Simulation summary

1. rhombohedral AlSc3GaN5 [R3m, rhombohedral]: HSE06 calculated smallest direct gap 2.352 eV
2. gamma-InSe: HSE06+D3 calculated smallest direct gap 1.219 eV; vs observed: smallest direct gap = 1.35 eV (rhombohedral)
3. trigonal MgZn2P2 [P-3m1, trigonal]: evGW0@r²SCAN calculated smallest direct gap 2.286 eV
4. orthorhombic GeS [Pnma, orthorhombic], +1.5% shear strain between [010] and [100]: LDA (VWN) calculated smallest direct gap 1.026 eV; vs observed: unstrained GeS (Pnma): smallest direct gap = 1.6 eV (single crystal, room-temperature absorption)
5. tetragonal InBN2 [P-4m2, tetragonal]: HSE06@PBE calculated smallest direct gap 1.959 eV
6. monoclinic RbLiZnS2 [C2/c, monoclinic]: HSE06 calculated smallest direct gap 3.827 eV
7. orthorhombic Sn2F3Br [Cmcm, orthorhombic], on the lattice of Sn2F3I: HSE06 calculated smallest direct gap 3.849 eV
8. rhombohedral Ti2SSeTe2 [R3m, rhombohedral]: HSE06 calculated smallest direct gap 1.232 eV, hole mass (harmonic mean over directions) 1.209 m_e
9. rhombohedral Sr3Bi2O4Te2 [R-3m, rhombohedral]: r²SCAN+D3(BJ) calculated smallest direct gap 1.814 eV
10. rhombohedral MgTe [R3m, rhombohedral], at 2 GPa: HSE06 calculated smallest direct gap 3.521 eV; vs observed: MgTe (F-43m) at ambient pressure: band gap = 3.5 eV (quoted in the Experimental column of Table 1)
11. RbK2LaCl6 [R3]: LDA (VWN) calculated smallest direct gap 4.587 eV
12. rhombohedral ordered Ge0.125Si0.875 [R3m, rhombohedral]: GFN1-xTB (tight binding) calculated smallest direct gap 0.994 eV
13. Ga3P2Sb [P-4m2], on the lattice of Al3P2Sb: r²SCANh calculated smallest direct gap 1.229 eV; vs observed: Ga3P2Sb (alloy, F-43m): band gap = 1.7 eV (film, spectroscopic ellipsometry)
14. orthorhombic InTaO4 [Cmmm, orthorhombic]: HSE06 calculated smallest direct gap 4.191 eV
15. monoclinic AgP3O6 [P2/m, monoclinic]: HSE06 calculated smallest direct gap 2.802 eV, hole mass (harmonic mean over directions) 1.177 m_e
16. Li2AgAuHfS4 [I222]: HSE06 calculated smallest direct gap 2.921 eV